Computed values

compound; symmetry; system; measured; functional; average volume per atom [Å3/atom]
ordered KNa0.5Li0.5Te0.75Se0.25; Fmm2, #42; -; -; GGA-PBEsol; 30.5
Be2ZnCdSe4; I-4; -; -; mBEEF; 21.1
FeCr3Mo2; R-3m, #166; under 4 GPa pressure; -; SCAN; 12.3
Ta2AlScO8; Cmmm, #65; -; -; HSE; 11.0
In5AlP4Sb2; P3m1; -1.5% uniaxial strain along [1-100]; -; r²SCAN; 27.6
InAl2Rh; I-4m2, #119; -; -; r²SCAN; 16.0
RhHgF6; R-3, #148; -; -; GGA-PBEsol; 14.0
IrRbS2; R3m, #160; -; -; r²SCAN; 21.2
Sn3CGe2; I-4m2, #119; -; -; MACE-MPA-0 (machine-learned potential); 24.3
LaSrPSe; R3m, #160; -0.8% (0001) biaxial strain; -; PET-MAD-S 1.6 (machine-learned potential); 29.2
ordered In0.5Al0.5P; P3m1, #156; under 1 GPa pressure; -; GGA-PBEsol; 22.5
PbAsO2I; Cmcm; -; -; GGA-PBEsol; 20.4
GaTi3B4; Pmmm, #47; -; -; PET-OMAD-S (machine-learned potential); 10.0
ordered ZnS0.5Se0.25Te0.25; C2/m, #12; -; -; r²SCAN; 19.0
ZnRbP; P4/nmm, #129; -; -; r²SCAN; 24.3
BaZnO2 (barium zinc oxide); P3_121, #152; -; volume = 16.84 Å³/atom (diffraction); Hartree-Fock; 17.6